With GW (G₀W₀@HSE06), we obtain for monoclinic CdCu₂SeSiTe₃ (space group Cm) (ε_[100] = -1%, uniaxial) a computed band gap of 1.27 eV.
With r²SCAN, we obtain for cubic Br₆Na₂Ru (space group Fm3̄m) a density of states within about 0.2 eV of the Fermi level of 0.555 states/eV per atom, a spin polarisation near the Fermi level of -100 % and a largest spin moment on one atom of 1.435 μB.
With PBEsol+DMFT, we obtain for orthorhombic Ir₂Mn (space group Cmmm) (uniaxial [010] strain of +3.6%, laterally clamped) a largest lasting moment of a d shell in the paramagnet of 2.928 μB and a largest instantaneous moment of a d shell of 3.298 μB.
Calculations on cubic HfIn₃N₄ (space group Pm3̄m) (under biaxial strain of +1.6% in the (110) plane, other dimensions fixed) with TPSS yield a density of states within about 0.2 eV of the Fermi level of 0.275 states/eV per atom, an energy relative to the unstrained cell of 6.748 meV/atom and a mean in-plane stress, positive in tension of 5.897 GPa.
With BEEF-vdW, we obtain for ThCr2Si2-type Co₂Si₂Sr (space group I4/mmm) a volume of 16.6 Å³ per atom.
With GGA-PBEsol, we obtain for CsCl-type CoFe (-1.2% (110) biaxial strain) a volume of 10.8 Å³ per atom. As measured, unstrained CoFe (Pm-3m) has a volume of 11.66 Å³/atom (diffraction).
With HSE, we obtain for rhombohedral C₃Ta₂V₂ (space group R3m) (lattice parameters set to Ta₂Nb₂C₃ values) a computed band gap of 0.00 eV.
Calculations on MgTiO3 (space group C2/m) with LDA (remark: doubtful: it includes the strain energy of another functional's geometry) yield a formation energy of -3.20 eV per atom. Experimentally, MgTiO3 (R-3) has a formation enthalpy of -1571.1 kJ/mol (298 K).
Calculations on monoclinic PtS₂Se₂Ti (space group Cm) with rev-vdW-DF2 yield a computed smallest direct gap of 0.607 eV.
With GGA-PBEsol, we obtain for hexagonal sodium hexafluorohafnate (space group P6̄2m) a static dielectric constant of 10.1.
Calculations on orthorhombic CuHf₂Ni (space group Amm2) with HSE (remark: doubtful: it includes the strain energy of another functional's geometry) yield a formation energy of -0.23 eV per atom.
With r²SCAN, we obtain for AgCu2Sn (space group P4mm) a density of 9.030 g/cm³, a mean distance to the nearest neighbour of 2.627 Å, a lattice constant a of 3.132 Å, a lattice constant c of 6.631 Å and a mean distance from the Cu site to its 12 nearest neighbours of 2.767 Å.
Calculations on rhombohedral SbSc₂Te (space group R3̄m) with SOGGA yield a volume of 24.3 Å³ per atom.
Calculations on Ra2SeF2 (space group I4/mmm) with r²SCAN yield a formation energy of -3.32 eV per atom.
Calculations on rhombohedral MoN₃TaW (space group R3) with r²SCAN yield a density of 13.45 g/cm³, a mean distance to the nearest neighbour of 2.188 Å, a lattice constant a of 5.008 Å, a lattice constant c of 8.572 Å and a mean distance from the N site to its 6 nearest neighbours of 2.197 Å.
Calculations on tetragonal Cu₂Sc₃Zr (space group P4/mmm) with r²SCAN yield a volume of 19.2 Å³ per atom.
With GGA-PBEsol, we obtain for tetragonal AuCu₂Zn (space group I4̄m2) a lowest optical phonon at the zone centre (negative if imaginary) of 97.37 cm⁻¹, a resistivity from phonons at 300 K (in the basal plane) of 4.403 μΩ cm, a resistivity from phonons at 300 K (along c) of 3.662 μΩ cm, an electron-phonon coupling constant λ of 0.248 and an electrons' mean free path at 300 K of 19.52 nm.
Calculations on In2AlGaO6 (space group Cm) with AK13 yield a mean electron effective mass of 0.37 electron masses.
With GGA-PBEsol, we obtain for orthorhombic AgRh₂V (space group Ama2) an elastic Debye temperature of 386.7 K.
With r2SCAN+D4, we obtain for tetragonal gallium arsenate (space group I4₁/amd) (remark: doubtful: it includes the strain energy of another functional's geometry) a formation energy of -1.52 eV per atom. When GaAsO4 (P3121) is measured, the formation enthalpy is -240.6 kcal/mol (298 K).
Calculations on tetragonal Ga₅P₂Sb₃ (space group I4̄m2) with HSE yield a computed band gap of 0.84 eV. Measurements on GaP0.40Sb0.60 (alloy, zinc blende, F-43m) find a band gap of 1.04 eV (film, 300 K, spectroscopic ellipsometry).
With GGA-PBEsol, we obtain for hexagonal C₂N₂NbZr₃ (space group P6̄m2) an elastic constant C33 of 539.7 GPa, an elastic constant C44 of 136.4 GPa, a Poisson's ratio (Hill average) of 0.249, a longitudinal speed of sound in a polycrystal of 8.065 km/s, a transverse speed of sound in a polycrystal of 4.665 km/s and an elastic Debye temperature of 677.3 K.
With AM05, we obtain for monoclinic gallium antimonate (space group P2₁/c) a volume of 11.0 Å³ per atom.
With LC-ωPBE, we obtain for YTlSSe (space group P-6m2) a bulk modulus of 48 GPa.